Simulation summary

According to rev-vdW-DF2, MnZnBr4 (space group P2/m) has a total magnetic moment per atom of 0.83 μB/atom.

At the r²SCAN level, the point defect B_{C} in β-pearl ash (space group C2/c) (with 8.33% boron) shows a theoretical widest gap in the density of states around EF of 4.232 eV and a theoretical highest occupied to lowest unoccupied eigenvalue gap of 0.360 eV.

According to GGA-PBEsol, the point defect Ag_{Cu} in CuAuHf2Si4 (space group P-4m2) (1 out of 4) has a lattice constant a of 3.731 Å, a length of lattice vector c of 9.044 Å, a doped-site bond distance d_avg, averaged over the 8 nearest neighbours of 2.659 Å and a volumetric strain based on volume per atom of 1.185 %.

Experiment gives bulk CuCl (F-43m) a band gap of 3.4 eV (0 K). According to HSE, the (110) zinc-blende cuprous chloride surface (11.2-Å-thick slab) has a theoretical band gap of 3.12 eV.

According to HSE06@PBE, a 2D sheet of HfZr3Se8 (space group Pmm2) (2-layer stack) has a theoretical band gap of 1.69 eV.

At the GGA-PBE level, the point defect Mo_{Nb} in NbTaO5 (space group P1) (1 out of 4) shows a substitutional energy of 2.99 eV.

According to PBE+D3(BJ), a 2D sheet of VLuS6 (space group Pm) (2-layer stack) has a mean distance to the closest neighbouring atom of 2.276 Å, an out-of-plane distance between the outermost atoms of 15.20 Å and an average interlayer distance d of 9.030 Å.

At the r²SCAN level, the point defect Nb_{i}⁰ in niobium monophosphide (NbP) (space group I41md) (P-rich case, periodic cell with 36 atoms) shows a defect formation energy of 8.37 eV.

At the PW91 level, the point defect Al_{In}⁰ (site 2 of 2) in AlGaIn2N4 (space group I-4) (32-atom supercell, referenced to the pure elements) (remark: doubtful: it includes the strain energy of another functional's geometry) shows a defect formation energy of -2.94 eV.

According to vdW-DF-cx, a 2D sheet of PdTa2Se6 (space group C2/m) (number of layers: 1) has a density of states within about 0.2 eV of the Fermi energy of 0.132 states/eV per atom.

At the PET-OMat-S (machine-learned potential) level, the (100) Cu2SrSb2 surface (space group P4/nmm) (6.9-Å-thick slab) shows a surface energy σ of 0.51 J/m^2.

At the PBE0@PBE level, the (010) surface plane of disodium telluride (Na2Te) (space group Pnma) (7.2-Å-thick slab) shows a valence band maximum below the vacuum level of 5.48 eV.

At the PBE+D3(BJ) level, ilmenite CdSnO3 (space group R-3) shows a formation enthalpy of -1.49 eV/atom.

At the GGA-PBEsol level, Te substituting for I in CsRbSnI6 (space group F-43m) (4.17% Te) (remark: doubtful: the moment doesn't fit the electron count, so bands are partly filled on this k-mesh) shows a theoretical highest occupied to lowest unoccupied eigenvalue gap of 0.000 eV.

At the GGA-PBEsol level, a neutral B interstitial in C15 CaPt2 (space group Fd-3m) (24-atom cell) shows a density of states within about 0.4 eV of the Fermi energy of 0.552 states/eV per atom.

At the GGA-PBEsol level, the (010) CrTi3N4 surface (space group C2/m) (4.4-Å-thick slab) shows a total magnetic moment per atom of 0.19 μB/atom.

At the PBE+D3(BJ) level, a 2D sheet of WNbO4 (space group Cm) (2-layer stack) shows a density of states within about 0.2 eV of the Fermi energy of 0.338 states/eV per atom.

According to PET-OMAD-S (machine-learned potential), the (111) surface plane of cuprite (dicopper oxide) (4.9-Å-thick slab) has a surface energy σ of 0.86 J/m^2.

At the GGA-PBE level, the point defect Al_{Ge} in VTi3Si2Ge2 (space group Pmmm) (1 out of 8) shows a substitutional energy of 0.06 eV.

According to GGA-PBEsol, the point defect Fe_{Ni} (next to 2 Ge and 1 Si) in Ni2Sr2SiGe (space group Pmm2) (with 25% iron) has a density of states within about 0.4 eV of the Fermi energy of 0.818 states/eV per atom, a spin polarization near EF of -0.93 %, a total magnetization of the cell of 1.385 μB and a maximum spin magnetic moment on a single atom of 1.785 μB.

According to GGA-PBEsol, the (11-20) WTaN2 surface (space group P3m1) (6.1-Å-thick slab) has a theoretical band gap of 0.00 eV.

When bulk In0.75Ga0.25As (alloy, F-43m) is measured, the band gap is 0.57 eV (12 K, band-to-band photoluminescence peak). According to HSE06+D3(BJ)-ATM, the (11-20) In3GaAs4 surface (space group R3m) (10.8-Å-thick slab) has a theoretical band gap of 1.22 eV.

According to DFT-LDA, Y6GaBCPb (space group P4mm) has a ρ_calc of 6.094 g/cm3, a mean distance to the closest neighbouring atom of 2.594 Å, a lattice constant a of 4.830 Å, a length of lattice vector c of 9.731 Å, an average distance from B to its 6 nearest neighbors of 2.442 Å and an average distance from C to its 6 nearest neighbors of 2.403 Å.

As measured, GaTe0.5Se0.5 (alloy, monoclinic, C2/m) has a band gap of 1.8 eV (nanostructure, photoluminescence). At the HSE06@PBE level, Ga2TeSe (space group P63mc) shows a theoretical smallest direct gap of 0.996 eV.

According to r²SCAN, the (11-20) ZnCdSeTe surface (space group R3m) (6.6-Å-thick slab) has a theoretical band gap of 1.92 eV.

At the r²SCAN level, the point defect Al_{Si} (site 4 of 5) in SnSi5Ge6 (space group Pm) (1 out of 10) shows a lattice constant a of 6.937 Å, a lattice parameter b of 3.981 Å, a length of lattice vector c of 9.816 Å, a doped-site bond distance d_avg, averaged over the 4 nearest neighbours of 2.451 Å and a volumetric strain based on volume per atom of 0.818 %.

According to GGA-PBE, the point defect Ga_{Si} (site 2 of 4) in SiGe (space group P3m1) (1 out of 16) has a lattice constant a of 3.954 Å, a length of lattice vector c of 13.00 Å, a doped-site bond distance d_avg, averaged over the 4 nearest neighbours of 2.436 Å and a volumetric strain based on volume per atom of 0.568 %.

According to GGA-PBEsol, Y2In2Al3GaO12 (space group R3) has a ρ_calc of 5.642 g/cm3, a mean distance to the closest neighbouring atom of 1.987 Å, a lattice constant a of 5.293 Å, a length of lattice vector c of 27.30 Å, an average distance from Ga to its 6 nearest neighbors of 2.037 Å and an average distance from Al to its 6 nearest neighbors of 1.960 Å.

According to HSE06@PBE, the (11-20) SnPb2S2Se surface (space group P3m1) (4.3-Å-thick slab) has a theoretical smallest direct gap of 2.161 eV.

At the GGA-PBE level, Sn substituting for In (11-fold site) in Pd2In3 (space group P-3m1) (1 in 18) shows a lattice constant a of 4.626 Å, a length of lattice vector c of 5.605 Å, a doped-site bond distance d_avg, averaged over the 11 nearest neighbours of 3.069 Å and a volumetric strain based on volume per atom of 0.399 %.

According to GGA-PBE, MnCoP (space group P-62m) has a density of states within about 0.4 eV of the Fermi energy of 0.640 states/eV per atom, a spin polarization near EF of -34.63 % and a maximum spin magnetic moment on a single atom of 2.771 μB.

At the GGA-PBEsol level, the point defect Al_{In} in InFe3C (space group Pm-3m) (with 25% aluminum) shows a lattice constant a of 3.789 Å, a doped-site bond distance d_avg, averaged over the 12 nearest neighbours of 2.623 Å and a volumetric strain based on volume per atom of -1.978 %.